Simulation summary

Compound, Symmetry, Case, Theory, Result, measured
Al2(SeO3)3·6H2O, P-62c, -, HSE06, calculated lowest direct bandgap 6.42 eV, -
Ti2FeIr, Fm-3m, -, r2SCAN, density 10.03 g/cm³; energy relative to the most stable decomposition products -55 meV per atom; atomisation energy per atom 5.96 eV/atom; density of states at the Fermi level 0.48 per eV per atom, -
YbVO4, P4/nbm, -, r2SCAN, formation enthalpy -3.0 eV/atom, -
SrEuSe2, R-3m, -, r²SCAN+rVV10, formation enthalpy -2.4 eV/atom, -
CrMn, Pm-3m, -, r2SCAN, density 6.30 g/cm³; energy relative to the most stable decomposition products 23 meV per atom; atomisation energy per atom 3.34 eV/atom; density of states at the Fermi level 0.67 per eV per atom, -
KCrTe, P4/nmm, -, r2SCAN, V/N 30 Å³/atom, -
dinickel silicide (Ni2Si), P-62m, -, r2SCAN, formation enthalpy -0.5 eV/atom, "Ni2Si (anti-PbCl2 type, low-temperature form, Pnma): formation enthalpy = -132 kJ/mol, or -0.455 eV/atom (298 K)"
Cs2Mg5Pb3, P4/nmm, -, r2SCAN, density 5.00 g/cm³; energy relative to the most stable decomposition products 42 meV per atom; atomisation energy per atom 2.04 eV/atom; density of states at the Fermi level 0.36 per eV per atom, -
Cs2LiPO4, Cmc2_1, -, r2SCAN, density 4.30 g/cm³; energy relative to the most stable decomposition products -20 meV per atom; atomisation energy per atom 4.66 eV/atom, -
Cs2CuPdBr5, P4/mmm, -, r²SCAN+rVV10, density 5.01 g/cm³; energy relative to the most stable decomposition products 30 meV per atom; atomisation energy per atom 3.09 eV/atom, -
Ni3Ga, P6_3/mmc, -, r²SCAN+rVV10, V/N 11 Å³/atom, -
NaOH·2H2O, Pmm2, -, r²SCAN+rVV10, formation enthalpy -1.2 eV/atom, -
MnGa2Sb2, Ibam, -, r²SCAN+rVV10, formation enthalpy -0.1 eV/atom, -
CsLaIrH5, P4/nmm, -, r2SCAN, V/N 17 Å³/atom, -
BaCoO2, I-42d, -, r²SCAN+U, V/N 16 Å³/atom, BaCoO2 (P3121): volume = 16.62 Å³/atom (diffraction)
Fr5Pb2F9, I4/mmm, -, r2SCAN, density 6.66 g/cm³; energy relative to the most stable decomposition products 18 meV per atom, -
MnHfO3, Pnma, -, HSE06, calculated E_g 4.9 eV, -
Fe2CrO3F3, P-3, -, r²SCAN+U, calculated lowest direct bandgap 2.01 eV, -
Rb2FeO3, C2/c, species: H2O, r²SCAN+U, energy released on H2O uptake 1.94 eV per molecule; relative mass taken up as H2O in the first step 2.0 %, -
CeScPt4, F-43m, -, r2SCAN, density 14.50 g/cm³; energy relative to the most stable decomposition products 116 meV per atom; atomisation energy per atom 6.18 eV/atom; density of states at the Fermi level 0.57 per eV per atom, -
rubidium aluminum tungstate (RbAlW2O8), P-1, -, r2SCAN, net magnetization 0.0 μB/atom, -
O3-cobalt dioxide, -, -, r²SCAN+rVV10, calculated lowest direct bandgap 0.40 eV, -
HgZn3, R-3m, -, r2SCAN, density 9.65 g/cm³; atomisation energy per atom 1.09 eV/atom; density of states at the Fermi level 0.286 per eV per atom, -
CsCu3Se2, P-3m1, -, PBE, formation enthalpy -0.5 eV/atom, -